DFT results

Compound  Space group  System  Method  Remark  Result  experimental value
orthorhombic RbCN  No. 59  -  r²SCAN  -  ΔE_f -0.42 eV atom⁻¹  RbCN (Fm-3m): formation enthalpy = -117 kJ/mol (298.15 K)
15R-ZnS  -  -  r2SCAN+D4  -  atomic volume 19.4 Å3/atom  volume = 19.85 Å³/atom (15-layer polytype, diffraction)
triclinic RbScZnBr3Cl3  No. 1  -  PBEsol  -  calculated electronic band gap 3.09 eV  -
orthorhombic In2Al2N3As  No. 25  -  PBEsol  -  ΔE_f -0.40 eV atom⁻¹  -
rhombohedral CrSbF6  No. 148  +1.5% shear deformation between [1-100] and [0001]  PET-OMat-S (machine-learned potential)  without LO-TO splitting  highest optical phonon frequency at Γ 541 cm-1  -
rhombohedral Ge3Si11  No. 160  +0.8% axial strain in the [1-100] direction  r²SCAN  -  energy difference ΔE with respect to the unstrained lattice 0.687 meV atom⁻¹; tension-positive uniaxial stress 1.332 GPa  -
rhombohedral LuLaC2  No. 166  constrained to the LuLaO2 lattice  LDA  -  DOS within ~0.2 eV of E_F 1.219 states/eV per atom  -
hexagonal NbMo3Ru4  No. 187  -  PBEsol  -  DOS within ~0.2 eV of E_F 0.964 states/eV per atom  -
tetragonal AgHI2  No. 140  constrained to the KHI2 lattice  r²SCAN  -  calculated electronic band gap 1.39 eV  -
tetragonal Hf2CuRh  No. 123  -  HSE06  -  calculated electronic band gap 0.00 eV  -
rhombohedral GaAlN2  No. 160  -1% biaxial strain parallel to (0001)  HLE17  -  calculated electronic band gap 3.28 eV  -
monoclinic K2Li2MgZnTe4  No. 8  -  PBEsol  -  longitudinal acoustic velocity (polycrystalline average) 3.339 km/s; isotropic aggregate V_S 1.906 km/s; Debye temperature derived from elastic moduli 203.7 K  -
rhombohedral WMoSe4  No. 160  constrained to the WMoS4 lattice  rVV10  without LO-TO splitting  highest optical phonon frequency at Γ 351 cm-1  -
YGaN2  P2/m  -  OFR2  -  m_e* 0.14 m_0  -
cubic Fe3PdO  No. 221  constrained to the Fe3PdN lattice  rVV10  -  total magnetic moment per atom 1.59 μ_B/atom  -
monoclinic Ba3CoO6  No. 12  -  HSE12s  -  total magnetic moment per atom 0.30 μ_B/atom  -